Computed values

Ir3Mn3La2Ge4 (P2/m, no. 10), +1.5% biaxial strain in the (001) plane; PBEsol (remark: doubtful); E(ε) − E(0) 6.012 meV per atom
ordered In0.5Ga0.5S (P3m1, no. 156); HSE06@PBE; calculated VBM–CBM gap 1.8 eV
TaNbW2 (F-43m); rev-vdW-DF2; near-Fermi-level density of states (DOS, window half-width ≈ 0.2 eV) 0.695 states/eV per atom; average band velocity magnitude at EF 6.941 10⁵ m/s; G_VRH 78.44 GPa; isotropic Young's modulus in the Voigt–Reuss–Hill (VRH) scheme 212.9 GPa; elastic modulus C11 384.4 GPa; elastic modulus C12 180.0 GPa
ordered Ge0.375Si0.625 (Cmm2, no. 35), +0.8% uniaxial strain along [010]; Tersoff (force field); atomic volume 21 A^3/atom
GaScYN3 (Imm2, no. 44); PBEsol; atomic volume 12 A^3/atom
NiCo2Gd2Si5 (C2/c, no. 15); PBE+U; atomic volume 15 A^3/atom
In2GeSiO7 (Cm, no. 8); SevenNet-0 (machine-learned potential); frequency of the lowest Γ-point optical mode (negative values denote imaginary frequencies) 93.98 cm-1
ordered Sn0.2Si0.8C (I-4m2, no. 119), +0.75% biaxial strain in the (001) plane; GFN1-xTB (tight binding); calculated VBM–CBM gap 1.9 eV
PbPTe3 (P2_1/c, no. 14); revPBE (remark: doubtful: it includes the strain energy of another functional's geometry); formation energy from the elements -0.1 eV/atom
AgVOSe (Pmm2); HSEsol; calculated VBM–CBM gap 0.0 eV
MnO2 (P4_2nm, no. 102), +2% biaxial strain in the (001) plane; PBE (remark: doubtful); electron band mass 1.45 m₀
NbScO4 (P2_1/c, no. 14); PBEsol; harmonic mean of the directional hole effective masses 0.927 m₀
AuNaSe (P4/nmm, no. 129); PET-MAD-S 1.6+D3(BJ) (machine-learned potential); atomic volume 23 A^3/atom
YCl3 (Pm-3m, no. 221); PET-OMat-S (machine-learned potential); bulk modulus 36 GPa
GeSb2Se2Te2 (R3m, no. 160); r²SCAN+rVV10 (remark: doubtful: it includes the strain energy of another functional's geometry); formation energy from the elements 0.0 eV/atom
Sb2Se3 (Pnma), +2% uniaxial strain along [010]; PBE+D3(BJ) (remark: doubtful); electron band mass 0.27 m₀; vs measured: unstrained Sb2Se3 (Pnma): electron mass 2.2 m_e
Zr3Si3N8 (Pm, no. 6), on the lattice of Ge3Si3N8; HSEsol; calculated minimum direct band gap 3.083 eV
ZnGeN2 (P-6m2, no. 187); LDA (remark: doubtful: it relaxed to a cell whose proportions differ from the given one's by over 8%); atomic volume 12 A^3/atom; vs measured: ZnGeN2 (Pna21): volume 11.40 Å³/atom (diffraction)
MgCdZn2O4 (P3m1), +1.5% biaxial strain in the (0001) plane; PBE; atomic volume 14 A^3/atom
vacancy-ordered double perovskite SnK2Br6 (Fm-3m, no. 225), -1.6% biaxial strain in the (001) plane; PBEsol; calculated VBM–CBM gap 0.9 eV
Co3NiNb2 (P6_3/mmc, no. 194); PBEsol; atomic volume 12 A^3/atom
Sn2TiHfS8 (C2/m, no. 12), +1.5% shear strain between [100] and [010]; r2SCAN; mean nearest-neighbour (NN) spacing 2.497 Å; shortest bond length from Hf to its first coordination sphere 2.531 Å; longest Hf–neighbour distance in the first coordination sphere 2.582 Å
1T-SnSe2 (P-3m1), +2% biaxial strain in the (0001) plane; PBEsol+D3(BJ); frequency of the lowest Γ-point optical mode (negative values denote imaginary frequencies) 140.9 cm-1
Al3Zr3C5 (P6_3/mmc, no. 194), +3% uniaxial strain along [0001]; PW91; near-Fermi-level density of states (DOS, window half-width ≈ 0.4 eV) 0.095 states/eV per atom